| crystal | space group | case | method | remark | result | measured |
|---|---|---|---|---|---|---|
| Ba1 Cl2 Hg1 O2 Pb1 | Cm | - | HSE06 | - | calculated direct band gap 4.242 eV; polycrystalline shear modulus in the Voigt-Reuss-Hill approximation 13.25 GPa; modulus of elasticity (Hill average) 34.78 GPa; Poisson's ratio (Voigt–Reuss–Hill average) 0.312; longitudinal sound velocity vl (polycrystalline) 2.753 km s⁻¹; S-wave velocity of the polycrystalline material 1.438 km s⁻¹ | - |
| Bi1 Cl6 Cs2 Li1 | Fm3̄m | - | HSE06 | - | calculated direct band gap 4.923 eV; polycrystalline shear modulus in the Voigt-Reuss-Hill approximation 9.37 GPa; modulus of elasticity (Hill average) 24.28 GPa; C11 28.92 GPa; C12 15.26 GPa; C44 11.58 GPa | - |
| gamma-indium(II) selenide | R3m | -1% uniaxial strain along [1-100] | HSE06+D3 | - | calculated direct band gap 1.284 eV; E_strained − E_unstrained 0.586 meV/atom; σ (uniaxial, tension positive) -0.608 GPa | unstrained InSe (rhombohedral, R3m): smallest direct gap = 1.35 eV |
| antiperovskite Ca₃SnO | - | - | HSE06 | - | calculated direct band gap 0.450 eV | - |
| wolframite-type magnesium wolframate | - | +1% biaxial strain in the (001) plane, other dimensions held | M06-SX | - | calculated direct band gap 5.644 eV | unstrained MgWO4 (wolframite, monoclinic, P2/c): band gap = 4.06 eV |
| Cl6 Pd1 Sr1 | R3̄m | - | M05-2X | doubtful: the run may have ended in a false, metastable or unconverged electronic or spin state | calculated direct band gap 4.293 eV | - |
| H1 Li2 S4 Sb1 | P1 | - | HSE06 | - | calculated direct band gap 3.151 eV | - |
| elpasolite Cs₂NaYbCl₆ | - | +2.4% biaxial strain in the (001) plane, other dimensions held | HSE06 | 4f levels left out | calculated direct band gap 6.584 eV; E_strained − E_unstrained 3.996 meV/atom; average in-plane stress (tensile positive) 0.934 GPa | - |
| Mg4 S7 Se1 Zn4 | P3m1 | -1.5% biaxial strain in the (10-10) plane | TASK | - | calculated direct band gap 3.700 eV | - |
| Cu2 Se2 Te1 Ti1 | Imm2 | +1.5% biaxial strain in the (001) plane | PBEsol | - | calculated direct band gap 0.441 eV | - |
| strontium pyrotantalate | Cmc2₁ | +2% biaxial strain in the (001) plane | M06-SX | - | calculated direct band gap 4.877 eV | unstrained Sr2Ta2O7 (Cmcm): band gap = 4.6 eV (powder) |
| Al4 S4 Se1 Te1 | Cm | - | HSE06+D3 | - | calculated direct band gap 1.991 eV | - |
| Al1 Au2 Ga1 O4 | R3̄m | - | GAM | - | calculated direct band gap 1.848 eV | - |
| lead zirconium oxide | R3̄c | - | DD-r2SCANH | - | calculated direct band gap 4.385 eV; median energy of optical transitions 7.902 eV | - |
| Ag2 As1 K1 O4 | I222 | - | HSE06 | - | calculated direct band gap 2.760 eV; hole effective mass mh* harmonically averaged over directions 1.130 m0 | - |
| Hg3 Mg1 S4 | R3m | +2% uniaxial strain along [1-100], other dimensions held | HSE06 | - | calculated direct band gap 0.903 eV; E_strained − E_unstrained 2.715 meV/atom; σ (uniaxial, tension positive) 1.767 GPa | - |
| Ga3Al2N2P3 | Cm | - | r2SCAN+rVV10 | - | calculated direct band gap 0.431 eV | - |
| Al2 Ga2 P3 Sb1 | Cm | - | HSE06 | - | calculated direct band gap 1.473 eV; polycrystalline shear modulus in the Voigt-Reuss-Hill approximation 47.33 GPa; modulus of elasticity (Hill average) 118.2 GPa; Poisson's ratio (Voigt–Reuss–Hill average) 0.248; empirical Vickers hardness estimate 7.146 GPa; longitudinal sound velocity vl (polycrystalline) 6.112 km s⁻¹ | - |
| Ag1 Hg1 Rb1 Se2 | I4̄m2 | - | HSE06 | - | calculated direct band gap 0.954 eV | - |
| Bi2 In1 O6 Y1 | Pc | +1.2% biaxial strain in the (001) plane | r²SCAN | - | calculated direct band gap 3.596 eV | - |
| 10H-zinc(II) sulfide | - | - | GW (G₀W₀@PBE) | - | calculated direct band gap 3.172 eV | ZnS (zinc blende, F-43m): band gap = 3.68 eV (direct, bulk) |
| Ba1 O3 Sn2 | C2/c | - | DD-RSH-CAM | - | calculated direct band gap 2.612 eV | - |
| AsTlF6 | R-3 | - | HSE06 | - | calculated direct band gap 2.721 eV | - |
| GeI3 | R-3 | +3% biaxial strain in the (10-10) plane, other dimensions held | GW (G₀W₀@r2SCAN) | - | calculated direct band gap 4.178 eV | - |
| Si2C3 | C2/m | -1% uniaxial strain along [100] | B1WC | - | calculated direct band gap 2.556 eV | - |
| C₂₂H₂₄S₂ | P1̄ | at 2 GPa | DD-r2SCANH | - | calculated direct band gap 4.425 eV | - |
| Be2 Mg3 Se4 Te1 | R3m | - | HISS | - | calculated direct band gap 2.421 eV | - |
| F2 O3 S2 Sn1 | P3₁21 | - | HSE06+D3(BJ) | - | calculated direct band gap 1.312 eV | - |
| C₉H₈INO₂S | P1̄ | at 1.5 GPa | vdW-DF-cx | - | calculated direct band gap 2.795 eV | - |
| stannite Cu2HgGeS4 | I-42m | -2% biaxial strain in the (110) plane | HISS | - | calculated direct band gap 1.615 eV | unstrained Cu2HgGeS4 (high-temperature orthorhombic, Pmn21): band gap = 1.6 eV |
| LiNbO3-type zinc metagermanate | R3c | at 3 GPa | HSE06 | - | calculated direct band gap 3.862 eV; hole effective mass mh* harmonically averaged over directions 2.748 m0 | - |
| Mo2 S1 Se3 | P3m1 | +1.5% biaxial strain in the (0001) plane | GFN1-xTB (tight binding) | doubtful: it relaxed to a cell whose proportions differ from the given one's by over 8% | calculated direct band gap 0.788 eV | - |